In1 Rb1 S2 (#15) by DFT-PBEsol -> volume 29.3 Å³/atom [experiment: volume 29.33 Å³/atom (diffraction)]
K2CuGa3Se6 (C2/c) by r²SCAN-L -> formation energy -0.90 eV/atom